First-principles data

Formula & Symmetry & System & measured & Theory & Remark & Result \\
\hline
Mg4S2SeTe & Cm & - & - & DFT (PBEsol) & - & mean distance from the Mg site to its 6 nearest neighbours 2.728 Å \\
tetragonal CdAg$_{2}$SiS$_{4}$ & I$\bar{4}$2m & - & - & PET-OMat-S (machine-learned potential) & - & elastic constant C44 23.35 GPa; Poisson's ratio (Hill average) 0.361; longitudinal speed of sound in a polycrystal 4.269 km/s; transverse speed of sound in a polycrystal 1.993 km/s; elastic Debye temperature 235.7 K \\
Ruddlesden-Popper TiSr$_{2}$O$_{4}$ & - & [100]–[001] shear strain: +4.5% & unstrained TiSr2O4 (I4/mmm): highest zone-centre phonon = 578 cm⁻¹ (powder, Raman) & r2SCAN meta-GGA & without LO-TO splitting & highest zone-center phonon 565 cm-1 \\
monoclinic Ni$_{2}$PtCo$_{2}$ & C2/m & - & - & HSE06 hybrid DFT & - & formation energy -0.26 eV/atom \\
tetragonal SnCuCa & P4/nmm & - & - & HSE06 hybrid DFT & - & formation energy -0.45 eV/atom \\
rhombohedral Zr$_{2}$BiNaO$_{6}$ & R3 & - & - & HSE03+SOC & - & electron effective mass 0.76 m_e \\
Li2Nb2Se3S & P3m1 & - & - & HSE06 hybrid DFT & - & lowest optical phonon at the zone centre (negative if imaginary) 48.00 cm⁻¹ \\
tetragonal InSrBa$_{2}$ & P4mm & - & - & r2SCAN meta-GGA & - & density of states within about 0.2 eV of the Fermi level 1.222 states/eV per atom; mean Fermi velocity 2.741 10⁵ m/s; Drude plasma energy (mean over directions) 2.599 eV; Drude plasma energy (in the basal plane) 2.812 eV; Drude plasma energy (along c) 2.107 eV; resistivity times mean free path, ρλ (mean over directions) 25.54 10⁻¹⁶ Ω m² \\
monoclinic In$_{4}$Ag & C2/m & - & - & HSE06 hybrid DFT & - & lowest optical phonon at the zone centre (negative if imaginary) 33.92 cm⁻¹ \\
cubic IrPTe & P2$_{1}$3 & - & - & DFT-LDA & - & formation energy -0.59 eV/atom \\
rhombohedral ordered AlP$_{0.4}$As$_{0.4}$Sb$_{0.2}$ & R3m & - & - & r2SCAN meta-GGA & - & density 3.365 g/cm³; mean distance to the nearest neighbour 2.431 Å; lattice constant a 4.025 Å; lattice constant c 49.44 Å; mean distance from the Al site to its 4 nearest neighbours 2.469 Å \\
orthorhombic ordered AlP$_{0.5}$As$_{0.25}$Sb$_{0.25}$ & Amm2 & biaxially strained by +0.75% in the (001) plane & - & N12 & - & energy relative to the unstrained cell 0.869 meV/atom; mean in-plane stress, positive in tension 0.873 GPa \\
tetragonal AlLaGe & I4$_{1}$md & - & a = 4.339, c = 14.821 Å (tetragonal, ordered alpha-ThSi2 derivative, single crystal, 300 K, powder XRD) & r2SCAN meta-GGA & - & lattice constant a 4.378 Å; lattice constant c 14.76 Å; density 5.602 g/cm³; mean distance to the nearest neighbour 2.738 Å; mean distance from Al to its 3 nearest neighbours 2.494 Å \\
orthorhombic Al$_{2}$GaN$_{3}$ & Immm & biaxially strained by -1.5% in the (010) plane & Al2GaN3 (alloy, P63mc): band gap = 4.87 eV (film, optical transmittance and reflectance) & r2SCAN meta-GGA & - & calculated smallest direct gap 3.932 eV \\
half-Heusler TiPtSn & F-43m & - & - & PET-OMAD-S (machine-learned potential) & - & longitudinal speed of sound in a polycrystal 4.579 km/s; transverse speed of sound in a polycrystal 2.308 km/s; elastic Debye temperature 286.8 K \\
PbLaZnNbO6 & R3 & - & - & RS-DDH & - & calculated band gap 4.60 eV \\